Computed values

Ga2ICl7 [C2, monoclinic]
functional: HSE06
theoretical least direct gap: 3.15 eV

NaCaGdF6 [P3, trigonal]
functional: r2SCAN
theoretical least direct gap: 6.58 eV

LuAlGeO5 [Pbam, orthorhombic]
functional: r2SCAN
theoretical least direct gap: 5.04 eV

Li4Cd3ZnP4 [P-43m, cubic]
functional: HSE06
theoretical least direct gap: 1.65 eV

CsCuO [Cmcm, orthorhombic]
functional: HSE06
theoretical least direct gap: 2.32 eV

Tl3PbBr5 [P212121]
functional: HSE06
theoretical least direct gap: 3.69 eV

Sc3C2Cl [P-3m1, trigonal]
functional: HSE06
theoretical least direct gap: 1.26 eV

Ge2As2Se5 [P-3m1, trigonal]
functional: HSE06
theoretical least direct gap: 0.71 eV

YCu2ScTe4 [P2/m]
functional: HSE06
theoretical least direct gap: 0.77 eV
density: 5.66 g/cm³
energy above competing phases: 23 meV/atom

scandium orthoaluminate (ScAlO3) [P6_3/mmc, hexagonal]
functional: HSE06
theoretical least direct gap: 6.30 eV

TlHgBr3 [Pnma, orthorhombic]
functional: HSE06
theoretical least direct gap: 2.92 eV

WSb2O6 [P2_1/c, monoclinic]
functional: HSE06
theoretical least direct gap: 1.28 eV
measured: WSb2O6 (P-1): band gap 2.38 eV (nanostructure, UV-vis absorption edge of a suspension)